MgS2Sb2Se2 (space group C2/m, monoclinic), (001) facet
functional: r²SCAN
specific surface energy: 0.06 J/m2

Ge4SiO4Se6 (space group I-4)
functional: r²SCAN
net spin moment: 0.00 μ_B/atom

C2Mg3N10Zr9 (space group P-3m1, trigonal)
functional: r²SCAN, from the optical spectrum
plasma frequency of the Drude term: 4.78 eV

As2SrTh (space group R-3m, rhombohedral), temperature: 300, grain: 50
functional: Boltzmann equation in r²SCAN+rVV10
r2SCAN BTE lattice thermal conductivity at room temperature, averaged over x, y and z: 8.65 W/(m K)
minimum principal component of κph(300 K) from the BTE at the r²SCAN level: 6.07 W/(m K)
ratio of maximum to minimum directional lattice thermal conductivity at room temperature from the Boltzmann transport equation with the r2SCAN functional: 1.64
average phonon broadening relative to mode frequency at room temperature from the BTE with the r2SCAN functional: 0.52 %
relative coherence contribution to the lattice thermal conductivity at room temperature (BTE, r2SCAN): 0.71 %
average lattice thermal conductivity at room temperature for a grain size of 50 nm (r2SCAN+rVV10): 4.5 W/(m K)

CoF3Sn3 (space group Im-3, cubic)
functional: r²SCAN+rVV10
calculated minimum vertical gap between the valence and conduction bands: 1.22 eV

Be2Nb2O7 (space group P-1), temperature: 300
functional: r²SCAN
c-axis κ_lat at room temperature from first-principles Boltzmann transport (r²SCAN): 9.69 W/(m K)

Zr5Al3 (space group I4/mcm)
functional: PBEsol
calculated band gap: 0.00 eV

tetragonal scheelite BiVO4 (space group I41/a)
functional: HSE06
calculated minimum vertical gap between the valence and conduction bands: 3.33 eV
calculated energy gap including spin-orbit interaction: 3.06 eV

Al2CoMn (space group I4/mmm, tetragonal)
functional: r²SCAN
formation energy per atom: -0.35 eV per atom

BeSnSb2 (space group I-42d)
functional: r²SCAN+rVV10
G-modulus: 35 GPa
elastic modulus: 86 GPa

As36Pd5Ru7 (space group P-3, trigonal)
functional: r²SCAN
mean linear thermal expansion coefficient at room temperature within the full quasi-harmonic approximation (r2SCAN): 7.9 10⁻⁶/K
absolute ratio of negative- to positive-Grüneisen mode contributions to thermal expansion at room temperature, calculated with r²SCAN: 0.00 %

BaBi2CdLi5Sb2Y (space group P3m1, trigonal), temperature: 600, bands: hse06, carriers: electrons, doping: 19
functional: AMSET without the carriers' screening of phonons (r²SCAN's bands fitted to HSE06's, with spin-orbit coupling)
n-type carrier mobility at 600 K computed with AMSET: 23 cm²/(V s)
electron mobility μe at 600 K along the second-highest-mobility axis (AMSET): 29 cm²/(V s)
ratio of POP to total scattering rate for electrons in the pristine crystal at T = 600 K: 94 %
inverse electron lifetime due to polar phonons in the impurity-free crystal at 600 K: 130.9 per ps
electron mobility at n = 10¹⁹ cm⁻³ and 600 K (AMSET): 22 cm²/(V s)
electrical conductivity at an electron concentration of 10¹⁹ cm⁻³ and 600 K (AMSET): 76 S/cm

zincblende manganous sulfide
functional: HSEsol
V/N: 21.4 Å³/atom
expt.: volume = 21.95 Å³/atom (diffraction)

AgCaLaSe3 (space group Pnma, orthorhombic)
functional: r²SCAN
ρ: 5.67 g/cm3
energy above the lowest-energy combination of other phases: 39 meV per atom
cohesive energy (E_coh): 4.51 eV per atom

bismuth monoselenide (space group Fm-3m, cubic)
functional: r²SCAN
net spin moment: 0.00 μ_B/atom

HfSnS3 (space group P21/c)
functional: r²SCAN
net spin moment: 0.00 μ_B/atom